First-principles data

1. ZnIn2SnP4 (space group I-42m, no. 121): r2SCAN+rVV10 incompressibility 73 GPa
2. TiCuAl (space group Amm2): DFT-r2SCAN incompressibility 133 GPa
3. ScMn2Ga5 (space group I4/mmm, no. 139): r2SCAN+rVV10 incompressibility 90 GPa
4. GdZnGe (space group P63/mmc, no. 194): r2SCAN+rVV10 incompressibility 86 GPa
5. HfZr3O8 (space group P1, no. 1): DFT-r2SCAN incompressibility 210 GPa
6. Cu3AsS4 (space group Pmn21, no. 31): r2SCAN+rVV10 incompressibility 86 GPa
7. PbAu2F8 (space group I422, no. 97): DFT-r2SCAN incompressibility 33 GPa
8. La3GaO6 (space group Cmc21, no. 36): r2SCAN+rVV10 incompressibility 129 GPa
9. MnZr3(P2O7)4 (space group P1): DFT-r2SCAN incompressibility 41 GPa
10. Sc2SbP (space group R-3m, no. 166): DFT-r2SCAN incompressibility 85 GPa
11. Ga7Ru(BF4)8 (space group P1, no. 1): DFT-r2SCAN incompressibility 12 GPa
12. Ba24Cr7WO48 (space group Cm): DFT-r2SCAN incompressibility 37 GPa
13. AsTe3 (space group R-3m): DFT-r2SCAN incompressibility 60 GPa
14. NbCo47Ga16 (space group Fmm2, no. 42): DFT-r2SCAN incompressibility 181 GPa
15. Tl4TeCl2 (space group I-42d, no. 122): r2SCAN+rVV10 incompressibility 25 GPa
16. CoRuO4 (space group Cmmm, no. 65): DFT-r2SCAN incompressibility 273 GPa
17. LaPt3 (space group Pm-3m, no. 221): DFT-r2SCAN incompressibility 156 GPa
18. UN (space group R-3m, no. 166): DFT-r2SCAN incompressibility 189 GPa [observed: UN (Fm-3m): bulk modulus = 206 GPa]
19. Pt5Ge2 (space group C2/c, no. 15): DFT-r2SCAN incompressibility 193 GPa
20. Mn2Au5 (space group C2/m, no. 12): DFT-r2SCAN incompressibility 137 GPa
21. LiTi2O4 (space group P2/m): r2SCAN+U incompressibility 92 GPa
22. Co11PdGa24 (space group I4/mmm, no. 139): DFT-r2SCAN incompressibility 130 GPa
23. Ge2Te3 (space group P-3, no. 147): r2SCAN+rVV10 incompressibility 9 GPa
24. AgPtO2 (space group P2/m, no. 10): DFT-r2SCAN incompressibility 141 GPa